DFT results

compound & symmetry & case & functional & remark & result & lab value \\
\hline
trigonal InSeI & P3m1 & - & rev-vdW-DF2 & doubtful & mean electron effective mass 0.38 electron masses & - \\
monoclinic CuNbO3 & P2_1/c & -2% biaxial strain parallel to (001) & r2SCAN & - & computed smallest direct gap 0.932 eV & unstrained CuNbO3 (C2/m): smallest direct gap 2.09 eV (powder, diffuse reflectance) \\
CsBrF6 & R-3m & - & TASK & doubtful & hole mass (harmonic mean over directions) 9.051 m_e & - \\
trigonal MgPb2Zn3Te6 & P3m1 & - & PBEsol & - & volume 34 Å³ per atom & - \\
Nb3V2W3 & Immm & - & HSE06 & - & formation energy 0.0 eV per atom & - \\
cubic CaLi2Ga & Fm-3m & - & r2SCAN & - & transverse speed of sound in a polycrystal 2.391 km/s; elastic Debye temperature 294.1 K & - \\
rhombohedral MgLa2SiO6 & R-3 & - & GAM & - & formation energy -2.7 eV per atom & - \\
tetragonal RbCuWO4 & I-4 & +3% biaxial strain parallel to (001) & HSE06 & - & computed band gap 3.1 eV & - \\